Computed values

Hf3Co2Ga4 (P-6), Sn substituting for Ga (9-fold site), 25% Sn; DFT (r2SCAN); lattice constant a 6.742 Å; lattice constant c 3.807 Å; mean distance from the doped site to its 9 nearest neighbours 2.870 Å; change in volume per atom 6.417 %
HfZr3STe7 (P3m1), Y substituting for Hf, 1 in 4; r2SCAN+D3(BJ); lattice constant a 3.957 Å; lattice constant c 26.49 Å; mean distance from the doped site to its 6 nearest neighbours 2.983 Å; change in volume per atom 0.454 %
NiNbGe (Pnma); DFT (r2SCAN); lattice constant a 6.297 Å; lattice constant b 3.755 Å; lattice constant c 7.173 Å; density 8.782 g/cm³; mean distance to the nearest neighbour 2.448 Å; shortest distance between two atoms 2.332 Å
γ-Ge$_3$N$_4$ (Fd$\bar{3}$m), point defect Ti$_{Ge}$ (6-fold site), 1 in 24; DFT (r2SCAN); lattice constant a 8.227 Å; mean distance from the doped site to its 6 nearest neighbours 2.039 Å; change in volume per atom 0.444 %
Al$_3$PAsSb (C222$_1$), point defect Ga$_{Al}$ (next to 2 P and 2 Sb), 1 in 12; DFT (r2SCAN); lattice constant a 5.786 Å; lattice constant b 17.21 Å; lattice constant c 5.774 Å; mean distance from the doped site to its 4 nearest neighbours 2.511 Å; change in volume per atom -0.144 %
B2 AlPd, point defect Mg$_{Pd}$, 1 in 16; DFT (r2SCAN); lattice constant a 3.064 Å; mean distance from the doped site to its 8 nearest neighbours 2.755 Å; change in volume per atom 1.172 %
ErKTe$_2$ (R$\bar{3}$m); DFT-PBEsol; lattice constant a 4.420 Å; lattice constant c 24.35 Å; density 5.582 g/cm³; mean distance to the nearest neighbour 3.166 Å; shortest distance between two atoms 3.061 Å [experimental value: a = 4.41, c = 24.27 Å (diffraction)]
TaW$_2$VS$_8$ (P3m1); rVV10; lattice constant a 3.253 Å; lattice constant c 24.62 Å
ZnN4H8Cl2 (C2/m), Br substituting for Cl, 1 in 6; hybrid DFT (HSE06); lattice constant a 9.092 Å; lattice constant b 8.253 Å; lattice constant c 4.171 Å; mean distance from the doped site to its 5 nearest neighbours 2.628 Å; change in volume per atom 1.561 %
AlTi$_5$HfC$_3$ (R3m), point defect Nb$_{Hf}$, 1 in 4; DFT (r2SCAN); lattice constant a 3.060 Å; lattice constant c 50.40 Å; mean distance from the doped site to its 12 nearest neighbours 3.085 Å; change in volume per atom -0.723 %
Ru$_2$K$_4$OCl$_{10}$ (I4/mmm), point defect Se$_{Cl}$ (1-fold site), 1 in 20; hybrid DFT (HSE06); lattice constant a 7.277 Å; lattice constant c 17.28 Å; mean distance from the doped site to its nearest neighbour 2.339 Å; change in volume per atom 0.769 %
Ti3Cr2Si3 (P63/mcm), Nb substituting for Ti, 1 in 12; DFT (r2SCAN); lattice constant a 7.209 Å; lattice constant c 4.811 Å; mean distance from the doped site to its 15 nearest neighbours 2.890 Å; change in volume per atom 0.389 %
Cu$_2$Ag$_3$La$_2$ (C2/m); DFT (r2SCAN); lattice constant a 10.21 Å; lattice constant b 4.243 Å; lattice constant c 6.994 Å
InSb2O4Br (P4/mmm); DFT (r2SCAN); lattice constant a 3.735 Å; lattice constant c 9.077 Å
Ga$_6$InAsSb$_6$ (P1); DFT (r2SCAN); lattice constant a 4.335 Å; lattice constant b 4.336 Å; lattice constant c 24.94 Å
Mo$_3$WSe$_3$Te$_5$ (P3m1), point defect Br$_{Se}$ (site 2 of 3), 1 in 9; rev-vdW-DF2; lattice constant a 3.450 Å; lattice constant c 27.38 Å; mean distance from the doped site to its 3 nearest neighbours 2.674 Å; change in volume per atom 0.197 %
IrO$_2$ (Pa$\bar{3}$), point defect As$_{Ir}$, 1 in 16; DFT (r2SCAN); lattice constant a 4.873 Å; mean distance from the doped site to its 6 nearest neighbours 1.909 Å; change in volume per atom -0.471 %
cubic perovskite SrSiO$_3$, point defect Bi$_{Sr}$, 1 in 8; DFT-PBEsol; lattice constant a 3.683 Å; mean distance from the doped site to its 12 nearest neighbours 2.579 Å; change in volume per atom 2.600 %
In$_3$Pt$_2$ (P$\bar{3}$m1), point defect Fe$_{In}$ (6-fold site), 1 in 18; DFT-PBEsol; lattice constant a 4.519 Å; lattice constant c 5.532 Å; mean distance from the doped site to its 6 nearest neighbours 2.659 Å; change in volume per atom -1.266 %
TiMoC2 (R3m); DFT (r2SCAN); lattice constant a 3.005 Å; lattice constant c 15.75 Å
Cu$_4$PtLa (P$\bar{6}$m2), point defect Ni$_{Pt}$, 1 in 6; DFT (r2SCAN); lattice constant a 5.164 Å; lattice constant c 4.162 Å; mean distance from the doped site to its 6 nearest neighbours 2.513 Å; change in volume per atom -1.094 %
Mn6FeCo (P4/mmm), Ni substituting for Fe, 1 in 4; DFT-PBEsol (remark: doubtful); lattice constant a 4.926 Å; lattice constant c 3.452 Å; mean distance from the doped site to its 12 nearest neighbours 2.465 Å; change in volume per atom 0.104 %
pyrite PtN$_2$, point defect Cr$_{Pt}$, 1 in 8; DFT (r2SCAN); lattice constant a 4.830 Å; mean distance from the doped site to its 6 nearest neighbours 2.078 Å; change in volume per atom 0.124 %
TiZr2TaSe8 (C2/m), As substituting for Se (site 1 of 4), 1 in 16; r2SCAN+D3(BJ); lattice constant a 25.26 Å; lattice constant b 3.660 Å; lattice constant c 6.333 Å; mean distance from the doped site to its 3 nearest neighbours 2.568 Å; change in volume per atom -0.252 %
Zn$_2$Hg$_2$MgTe$_5$ (I$\bar{4}$m2), point defect Al$_{Mg}$, 1 in 5; DFT (r2SCAN); lattice constant a 4.489 Å; lattice constant c 32.12 Å; mean distance from the doped site to its 4 nearest neighbours 2.661 Å; change in volume per atom 0.293 %
Ag$_3$Pt (Pm$\bar{3}$m), point defect Bi$_{Ag}$, 1 in 24; DFT (r2SCAN); lattice constant a 4.072 Å; mean distance from the doped site to its 12 nearest neighbours 2.934 Å; change in volume per atom 1.516 %
In$_3$Mg$_5$Sr$_2$ (C222), point defect Eu$_{Sr}$, 1 in 6; DFT-PBEsol; lattice constant a 6.456 Å; lattice constant b 6.487 Å; lattice constant c 13.26 Å; mean distance from the doped site to its 16 nearest neighbours 3.771 Å; change in volume per atom -0.696 %
β-InSe (P63/mmc), Ti substituting for Se, 1 in 16; r2SCAN+rVV10; lattice constant a 4.022 Å; lattice constant c 16.30 Å; mean distance from the doped site to its 3 nearest neighbours 2.747 Å; change in volume per atom -3.901 %
Pd$_{12}$Ca (P6/mmm); DFT (r2SCAN); lattice constant a 5.234 Å; lattice constant c 9.010 Å
IrB (Cmcm); DFT (r2SCAN); lattice constant a 3.985 Å; lattice constant b 5.856 Å; lattice constant c 3.941 Å
La5YIn6 (Immm); DFT (r2SCAN); lattice constant a 5.547 Å; lattice constant b 7.824 Å; lattice constant c 16.67 Å; density 6.759 g/cm³; mean distance to the nearest neighbour 3.321 Å; shortest distance between two atoms 3.261 Å
delafossite AlAgO$_2$ (R$\bar{3}$m), point defect Nb$_{Al}$, 1 in 13; DFT (r2SCAN); lattice constant a 2.891 Å; lattice constant c 18.84 Å; mean distance from the doped site to its 6 nearest neighbours 1.998 Å; change in volume per atom 3.196 %